Calculated properties

ZrMoCN (#164) by DFT (PBEsol) => cell length a 3.024 Å, lattice parameter c 11.46 Å, D_calc 7.801 g/cm³, average distance from each atom to its closest neighbor 2.219 Å, minimum first-shell coordination distance d_min of Zr 2.311 Å, maximum first-shell bond length around zirconium 2.353 Å
HfTa2TiSi4 (#160) by r2SCAN meta-GGA => cell length a 3.659 Å, lattice parameter c 35.86 Å, D_calc 8.394 g/cm³, average distance from each atom to its closest neighbor 2.569 Å
La2MnRhAl2 (P21/m) by DFT (PBE) => cell length a 7.198 Å, b lattice parameter 4.450 Å, lattice parameter c 8.090 Å, lattice angle β of the conventional cell 91.50 deg
δ′-NbN (P63/mmc), +2.4% biaxial strain in the (0001) plane by DFT (PBEsol) => cell length a 3.029 Å, lattice parameter c 5.432 Å, D_calc 8.228 g/cm³, average distance from each atom to its closest neighbor 2.214 Å, minimum first-shell coordination distance d_min of N 2.214 Å, maximum first-shell bond length around nitrogen 2.214 Å [lab value: unstrained NbN (cubic, Fm-3m): density 8.47 g/cm³ (298 K); unstrained NbN (δ', P63/mmc): a = 2.97, c = 5.55 Å]
MgCdZnO3 (#156) by DFT (PBE) => cell length a 3.138 Å, lattice parameter c 7.793 Å, D_calc 6.251 g/cm³, average distance from each atom to its closest neighbor 2.192 Å, minimum first-shell coordination distance d_min of Mg 2.150 Å, maximum first-shell bond length around magnesium 2.162 Å
InSn5 (F222), +1% biaxial strain in the (001) plane by DFT (PBE) => cell length a 3.260 Å, b lattice parameter 8.440 Å, lattice parameter c 25.01 Å, D_calc 6.839 g/cm³, average distance from each atom to its closest neighbor 3.067 Å, minimum first-shell coordination distance d_min of In 3.081 Å
copper gallium disulfide (CuGaS2) (#123), uniaxial strain ∥ [001]: +2% by DFT (PBEsol) => cell length a 3.513 Å, lattice parameter c 5.009 Å, D_calc 5.302 g/cm³, average distance from each atom to its closest neighbor 2.484 Å, minimum first-shell coordination distance d_min of Ga 2.484 Å, maximum first-shell bond length around gallium 2.504 Å [lab value: unstrained CuGaS2 (gallite, I-42d): density 4.4 g/cm³ (calculated from crystal cell)]
Al2AsPO8 (#82), (001)-plane biaxial strain: -1.2% by DFT (PBEsol) => cell length a 7.098 Å, lattice parameter c 15.09 Å, D_calc 2.515 g/cm³, average distance from each atom to its closest neighbor 1.636 Å, minimum first-shell coordination distance d_min of P 1.534 Å, maximum first-shell bond length around phosphorus 1.536 Å
ScIn3O6 (#146) by DFT (PBEsol) => cell length a 5.464 Å, lattice parameter c 14.50 Å, D_calc 6.449 g/cm³, average distance from each atom to its closest neighbor 2.104 Å
epsilon-iron monosilicide (#198) by DFT (PBE) => cell length a 4.464 Å, D_calc 6.267 g/cm³, average distance from each atom to its closest neighbor 2.286 Å, minimum distance from Fe to any other atom 2.286 Å [lab value: a = 4.487 Å (FeSi type), density 6.16 g/cm³ (X-ray)]
3R-copper indium oxide by DFT (PBE) => cell length a 3.360 Å, lattice parameter c 17.52 Å, D_calc 6.117 g/cm³, average distance from each atom to its closest neighbor 1.942 Å [lab value: a = 3.292, c = 17.388 Å (delafossite)]
MnCuCd2 (#123) by DFT (PBE) => cell length a 3.096 Å, lattice parameter c 7.195 Å, D_calc 8.269 g/cm³, average distance from each atom to its closest neighbor 2.804 Å, minimum first-shell coordination distance d_min of Mn 2.893 Å, maximum first-shell bond length around manganese 3.096 Å
Ti2SiGe (#12) by DFT (PBEsol) => cell length a 8.386 Å, b lattice parameter 3.627 Å, lattice parameter c 4.382 Å, D_calc 5.473 g/cm³, average distance from each atom to its closest neighbor 2.603 Å, lattice angle β of the conventional cell 116.6 deg
wurtzite gallium(III) arsenide by DFT (PBE) => cell length a 4.066 Å, lattice parameter c 6.700 Å, D_calc 5.007 g/cm³, average distance from each atom to its closest neighbor 2.495 Å, minimum distance from Ga to any other atom 2.495 Å [lab value: a = 3.989, c = 6.564 Å (powder); GaAs (cubic, F-43m): density 5.3 g/cm³ (single crystal)]
TiSn2PtS8 (#10), uniaxial strain ∥ [100]: -1.5% by PBE+D3(BJ) => cell length a 6.172 Å, b lattice parameter 3.585 Å, lattice parameter c 10.90 Å, D_calc 5.071 g/cm³, average distance from each atom to its closest neighbor 2.446 Å, minimum first-shell coordination distance d_min of Pt 2.394 Å
In4AlPSb4 (P4mm) by DFT (PBEsol) => cell length a 3.949 Å, lattice parameter c 16.57 Å, D_calc 6.455 g/cm³, average distance from each atom to its closest neighbor 2.869 Å, minimum first-shell coordination distance d_min of Al 2.896 Å, maximum first-shell bond length around aluminum 3.521 Å